DFT results

[HSE03] Cu8InSn2 (space group C2/m): volume = 14.9 Å3/atom
[PET-MAD-S 1.6 (machine-learned potential)] MgZrZn (space group P4/nmm), +1.5% shear, axes [100] and [001] (remark: doubtful: it relaxed to a cell whose proportions differ from the given one's by over 8%): energy relative to the unstrained structure = 0.763 meV/atom, shear stress σs = 0.850 GPa
[SCAN+rVV10] CuH4WNTe4 (space group I-4): formation energy from the elements = -0.11 eV atom⁻¹
[HSE12s] Au2PSe (space group R-3m): calculated band gap Eg = 0.00 eV
[PBEsol] antiperovskite Ti3InN, under biaxial strain of +2% in the (001) plane, other dimensions fixed: energy relative to the unstrained structure = 10.82 meV/atom, average of the two in-plane principal stresses (tension taken as positive) = 6.104 GPa
[MN15-L] CrRh3 (space group Pm-3m), +3.6% [111] uniaxial strain, lateral dimensions fixed (remark: doubtful): net magnetic moment μ = 0.53 μ_B/atom
[HSE06] RbKCuP (space group P2_1/m): calculated band gap Eg = 1.93 eV
[rMS-RPBEl] LiRuC2O6 (space group R-3): largest atomic spin magnetic moment = 0.843 Bohr magnetons
[LAK] Ga2Sc3N5 (space group C2/m), under biaxial strain of +3% in the (010) plane, other dimensions fixed: calculated direct gap Eg,dir = 2.249 eV
[DSH] Cd2SeS (space group Pmc2_1): photon energy at which the absorption coefficient reaches 10 μm⁻¹ = 3.348 eV, reflectivity at 589 nm = 19.46 %, refractive index n (λ = 589 nm) = 2.579, k (589 nm) = 0.029, refractive index n (λ = 193 nm) = 2.281, k (193 nm) = 1.449 [expt.: Cd2SeS (alloy, P63mc): refractive index 2.35 (film, transmission)]
[r2SCAN+rVV10] Sc2FeVO6 (space group R3): net magnetic moment μ = 0.58 μ_B/atom
[r2SCAN] LiAlSe2 (lithium aluminum selenide) (space group Aem2) (remark: doubtful): hole conductivity effective mass (directional harmonic mean) = 1.100 m_e
[rev-vdW-DF2] FePdSe4 (space group C2/m), parallel spins: volume = 19.1 Å3/atom
[SevenNet-0 (machine-learned potential)] TiCo2IrSi5 (space group P3m1), +1% equibiaxial strain in (0001): volume = 14.3 Å3/atom
[PET-OMAD-S (machine-learned potential)] Ca2ZnTe3 (space group Immm): frequency of the lowest Γ-point optical mode (negative values denote imaginary frequencies) = -93.97 cm⁻¹
[HSE03] Cs2AgSnBr5Cl (space group I4mm): density of electronic states g(E) within roughly 0.2 eV on either side of the Fermi level = 0.139 states/eV per atom
[MACE-MPA-0 (machine-learned potential)] Ga5N2P2As (space group Imm2), [010] axis strained uniaxially by -1%: energy relative to the unstrained structure = 0.578 meV/atom, axial stress under uniaxial loading (tensile positive) = -1.058 GPa
[r2SCAN] PdCu8 (space group I4/mmm), [001] axis strained uniaxially by +1.2% (remark: doubtful: the k-mesh, or the interpolation on it, may be too coarse): density of electronic states g(E) within roughly 0.2 eV on either side of the Fermi level = 0.276 states/eV per atom
[PBEsol] VTi2NbO8 (space group Cmm2): volume = 10.6 Å3/atom
[PBEsol] BiPTe (space group Pnma): frequency of the lowest Γ-point optical mode (negative values denote imaginary frequencies) = 19.83 cm⁻¹
[PBEsol] CoNi3Ag2 (space group P3m1): density of electronic states g(E) within roughly 0.2 eV on either side of the Fermi level = 1.131 states/eV per atom, degree of spin polarisation around EF = -69.00 %, largest atomic spin magnetic moment = 1.759 Bohr magnetons
[HSE03] ZrTiV3Ir (space group R3m): calculated band gap Eg = 0.00 eV
[PBEsol] FePt2 (space group I4_1/amd), magnetic moments reversed on every other (110) plane: net magnetic moment μ = 0.00 μ_B/atom
[r2SCAN] In2B2PAs3 (space group Cm): unit-cell parameter a = 13.73 Å, cell parameter along the b axis = 3.755 Å, lattice parameter c = 6.757 Å, crystallographic density Dx = 5.343 g/cc, average nearest-neighbor distance ⟨dNN⟩ = 2.214 Å, angle β between the conventional lattice vectors a and c = 115.2 °